B1 LiCl / GW (G0W0@PBE) / calculated E_g^dir 9.067 eV [measured: band gap 9.4 eV (NaCl structure)]
trigonal ordered Mg0.25Cd0.5Zn0.25S (P3m1) / PBEsol / static k value 8.7
cubic VZn4N4 (P-43m), under 10 GPa pressure / PBEsol / total magnetic moment per atom 0.11 μB/atom
monoclinic Al5Ni2CoPt2 (C2/m), +0.8% uniaxial deformation along [010] / PBEsol / lattice parameter a 12.61 angstrom / unit cell dimension b 4.141 angstrom / unit-cell edge length c 5.114 angstrom / ρ_calc 9.116 g/cc / mean nearest-neighbour distance 2.479 angstrom / shortest Al–neighbor distance in the first coordination shell 2.443 angstrom
cubic In2MgN2F2 (F-43m) / SCAN (remark: doubtful: it includes the strain energy of another functional's geometry) / E_f -1.10 eV/atom
Li4SrS2Br2 (P4/mmm) / SevenNet-0+D3(BJ) (machine-learned potential) / lowest ω_opt(Γ) (< 0 if imaginary) 28.69 1/cm
orthorhombic K2S3 (Cmc21) / PBE / lowest ω_opt(Γ) (< 0 if imaginary) 56.86 1/cm
BaFe2S4 (I4/m), -0.5% uniaxial strain along [001] / LAK (remark: doubtful: the average over energy may be far from the value at the Fermi level itself, and can even change the other way) / density of states N(E) averaged over approximately E_F ± 0.2 eV 0.691 states/eV per atom
L12 Ir3Ta (Pm-3m) / LDA / density of states N(E) averaged over approximately E_F ± 0.2 eV 0.357 states/eV per atom / average Fermi velocity 6.247 10⁵ m/s
cubic Ti2PbSrO6 (Fm-3m) / HSE06 / calculated band gap 3.25 eV [measured: Pb0.5Sr0.5TiO3 (alloy): optical gap 3.55 eV (film)]
TmAu (Pm-3m), on the lattice of TmHg / PBE+D3+U / total magnetic moment per atom 0.71 μB/atom
PbS2O5 (P21/c), +3% biaxial strain in the (001) plane / HSE06@PBE / calculated band gap 4.96 eV
SrAl2PbO6 (P4/mmm), on the lattice of BaAl2PbO6 / PBE / mean nearest-neighbour distance 2.085 angstrom / average nearest-neighbor distance at the 12-coordinate Sr site 2.750 angstrom
kalsilite AlKSiO4 (P31c), -1% equibiaxial strain in (0001) / AM05 / directionally averaged hole effective mass (harmonic mean) 1.915 m₀ / total energy per atom referenced to zero strain 1.051 meV/atom / mean in-plane stress σ_∥ (positive = tensile) -1.203 GPa
cubic Ge3N4 (I-43d), uniaxially strained by +2.4% along [110], zero transverse strain / PBEsol (remark: doubtful) / directionally averaged hole effective mass (harmonic mean) 1.464 m₀
hexagonal CoMnP (P-62m), +1.2% equibiaxial strain in (0001) / PBE / (0001) out-of-plane strain -1.058 %
monoclinic MgGeZn2O4 (Cm) / MACE-MPA-0 (machine-learned potential) / V/N 12.9 Å³ per atom
trigonal Mn2CaSb2 (P-3m1), under 6 GPa pressure / PBE / maximum local spin moment 3.596 μ_B [measured: Mn2CaSb2 (P-3m1) at ambient pressure: ordered moment 3.4 μB (for Mn, neutron diffraction)]
MgZn3O4 (Cm) / PBE / V/N 12.3 Å³ per atom
hexagonal ordered Si0.5Sn0.5 (P63mc) / PBEsol / ρ_calc 4.540 g/cc / mean nearest-neighbour distance 2.590 angstrom / lattice parameter a 4.233 angstrom / unit-cell edge length c 20.76 angstrom / average nearest-neighbor distance at the 4-coordinate Sn site 2.593 angstrom
α-PtO2 (P-3m1), +1.2% equibiaxial strain in (0001) / PBE+D3(BJ) / lowest ω_opt(Γ) (< 0 if imaginary) 489.2 1/cm / average high-frequency dielectric constant 9.016
β-GaLiO2 / PBE / E_f -2.01 eV/atom
trigonal TiAsCl (P3m1), +0.5% equibiaxial strain in (0001) / PET-OMAD-S+D3(BJ) (machine-learned potential) / V/N 18.6 Å³ per atom
MgZnGa4O8 (F-43m) / PBE (remark: without LO-TO splitting) / highest optical phonon frequency at Γ 660 1/cm
α-cristobalite-like CO2, uniaxially strained by +1.5% along [001], zero transverse strain / PBE / directionally averaged hole effective mass (harmonic mean) 1.488 m₀
monoclinic Sb2AlP2As (Cm), lattice parameters set to Sb2GaP2As values / LDA (remark: doubtful: the gap is so narrow that the bands may be crossed or inverted) / calculated E_g^dir 0.371 eV
trigonal Sn7Ge3Si2 (P3m1) / MACE-MPA-0 (machine-learned potential) / E_f 0.09 eV/atom
cubic ZnTlY3P4 (P-43m), (001)-plane biaxial strain: +1.6%, cell clamped out of plane / WC / total energy per atom referenced to zero strain 4.453 meV/atom / mean in-plane stress σ_∥ (positive = tensile) 1.472 GPa
trigonal CrS2 (P-3m1) / r2SCAN (remark: doubtful: it includes the strain energy of another functional's geometry) / structural energy difference relative to the R-3m form -411.8 meV/atom
cubic Mg3Sb2P4 (P-43m) / r2SCAN (remark: without LO-TO splitting) / highest optical phonon frequency at Γ 311 1/cm
orthorhombic FeGd2B4 (Ibam) / PBE+U / total magnetic moment per atom 2.28 μB/atom
rhombohedral CrNb2HfC4 (R3m) / LDA (VWN) / density of states N(E) averaged over approximately E_F ± 0.2 eV 0.491 states/eV per atom / spin polarization near the Fermi level 24.10 % / maximum local spin moment 1.558 μ_B